Simulation summary

* ZnWN2 in P63mc: PET-OMat-S (machine-learned potential) cell volume per atom 10.8 Å³ per atom
* InAlZnO$_{4}$ in R3m, No. 160: SevenNet-0 (machine-learned potential) cell volume per atom 11.7 Å³ per atom
* zinc blende aluminum arsenide in F-43m, No. 216: r²SCAN cell volume per atom 22.9 Å³ per atom [experiment: volume 22.67 Å³/atom (diffraction)]
* BaMg2Cu2 in Fmmm: HSE06 cell volume per atom 24.5 Å³ per atom
* cadmium orthosilicate (Cd$_{2}$SiO$_{4}$) in I4/mmm, No. 139: PBEsol cell volume per atom 10.4 Å³ per atom
* AgAl$_{2}$AsSe$_{2}$ in I-4m2, No. 119: optB88-vdW cell volume per atom 24.9 Å³ per atom
* TaSi4C5 in P3m1: r²SCAN cell volume per atom 11.1 Å³ per atom
* silver thioarsenate (Ag$_{3}$AsS$_{4}$) in Pmn2$_{1}$, No. 31: r2SCAN-L cell volume per atom 22.6 Å³ per atom [experiment: volume 22.33 Å³/atom (diffraction)]
* Cu$_{2}$HgSnSe$_{3}$Te in Cm, No. 8, (010)-plane biaxial strain: -0.5%: PBEsol cell volume per atom 25.3 Å³ per atom
* Ti$_{2}$RhC in P6$_{3}$/mmc, No. 194: r²SCAN cell volume per atom 12.7 Å³ per atom
* 4H-silver, +2.4% uniaxial strain parallel to [11-20]: HSE06 cell volume per atom 17.8 Å³ per atom [experiment: unstrained Ag (P63/mmc): volume 18.04 Å³/atom (diffraction)]
* Rb$_{2}$LiBi in Cmcm, No. 63, (001)-plane biaxial strain: +1%: HSE06 cell volume per atom 42.2 Å³ per atom
* RhIn$_{2}$ in Cmc2$_{1}$, No. 36, -1.5% uniaxial strain parallel to [001]: HSE06 cell volume per atom 21.9 Å³ per atom
* RuGe2 in C2/m, at 5 GPa: PBEsol cell volume per atom 14.9 Å³ per atom
* rock salt tin monophosphide: HSE06 cell volume per atom 21.2 Å³ per atom
* SrHg$_{3}$Ga in I4mm, No. 107, -1.5% uniaxial strain parallel to [100]: PBEsol cell volume per atom 24.4 Å³ per atom
* Hg$_{3}$SnS$_{2}$Te$_{2}$ in P3m1, No. 156, at p = 6 GPa: r²SCAN cell volume per atom 28.6 Å³ per atom
* CsK$_{4}$CuO$_{2}$Se in P4/mmm, No. 123, -1.5% uniaxial strain parallel to [001]: r²SCAN cell volume per atom 28.9 Å³ per atom
* HgCd$_{3}$Te$_{4}$ in I-42m, No. 121: LDA cell volume per atom 32.7 Å³ per atom
* Ta$_{3}$Cu in P4/mmm, No. 123: LDA cell volume per atom 15.8 Å³ per atom
* LiNbO3-type magnesium titanate, -1.5% uniaxial strain parallel to [0001]: SCAN cell volume per atom 10.0 Å³ per atom [experiment: unstrained MgTiO3 (R-3): volume 10.25 Å³/atom (diffraction)]
* Ti$_{2}$V$_{3}$C$_{4}$ in C2/m, No. 12, at p = 12 GPa: r²SCAN cell volume per atom 9.8 Å³ per atom
* TiIrRhPt in Pmmm: PBEsol cell volume per atom 14.1 Å³ per atom
* rutile germanium dioxide, -2% uniaxial strain parallel to [001]: PBEsol cell volume per atom 9.4 Å³ per atom [experiment: unstrained GeO2 (P42/mnm): volume 9.26 Å³/atom (diffraction)]